{"compound": "SnZrSi2O7", "space_group": "C2", "method": "MACE-MPA-0 (machine-learned potential)", "remark": "without LO-TO splitting", "highest optical phonon frequency at Γ [cm^-1]": 976}
{"compound": "In3Al2N3As2", "space_group": "R3m", "system": "1.5 GPa", "method": "PBEsol", "mean density of states in a window of roughly ±0.2 eV centred on EF [states/eV per atom]": 0.184}
{"compound": "orthorhombic CuGeO3", "method": "r2SCAN", "remark": "not the ground state; doubtful: it includes the strain energy of another functional's geometry", "ΔEf [eV per atom]": -1.4}
{"compound": "Sc5GaN6", "space_group": "Pmmm", "method": "r2SCAN", "ΔEf [eV per atom]": -1.9}
{"compound": "Zn2ScGa3O8", "space_group": "R-3m", "method": "MACE-MPA-0 (machine-learned potential)", "frequency of the lowest Γ-point optical mode (negative values denote imaginary frequencies) [cm^-1]": 112.1}
{"compound": "Ba2TiTaO6", "space_group": "Fm-3m", "method": "LDA", "ΔEf [eV per atom]": -3.5}
{"compound": "Ru3Cu", "space_group": "Pmmm", "method": "PET-OMAD-S (machine-learned potential)", "V/N [A^3/atom]": 13}
{"compound": "LaNbO4", "space_group": "Cmc21", "lab value": "LaNbO4 (C2/c): volume 13.95 Å³/atom (diffraction)", "method": "rMS-RPBEl", "V/N [A^3/atom]": 14}
{"compound": "MoWF10", "space_group": "P-1", "method": "LDA", "calculated band gap [eV]": 0.0}
{"compound": "Ni2VSi3", "space_group": "P-4m2", "method": "LDA", "mean density of states in a window of roughly ±0.4 eV centred on EF [states/eV per atom]": 0.661}
{"compound": "CoSn2", "space_group": "I4/mcm", "system": "uniaxial [110] strain of +1.5%", "lab value": "unstrained CoSn2 (C16 (CuAl2 type), I4/mcm): a = 6.361, c = 5.452 Å (X-ray diffraction)", "method": "r2SCAN", "a [angstrom]": 6.350, "lattice parameter c [angstrom]": 5.406, "crystallographic density Dx [g/cm^3]": 9.032, "average nearest-neighbor distance [angstrom]": 2.718, "shortest Co–neighbor distance in the first coordination shell [angstrom]": 2.703, "maximum first-shell Co–neighbour separation r_max [angstrom]": 2.739}
{"compound": "Ti4SiSn", "space_group": "C2/m", "method": "HSE12s", "V/N [A^3/atom]": 17}